| Compound | Space group | System | Functional | Remark | ω_max(Γ) [cm-1] | observed |
|---|---|---|---|---|---|---|
| ScGa2AlN4 | Pm | - | GGA-PBE | without LO-TO splitting | 713 | - |
| trigonal ordered Cd0.5Zn0.5S | No. 156 | - | PBE+D3 | without LO-TO splitting | 324 | - |
| CdI2-type palladium ditelluride | - | +2% uniaxial deformation along [1-100] | MACE-MPA-0 (machine-learned potential) | without LO-TO splitting | 152 | - |
| zinc-blende CdTe | F-43m | - | MACE-MPA-0 (machine-learned potential) | without LO-TO splitting | 124 | highest zone-centre phonon = 141 cm⁻¹ (Raman scattering) |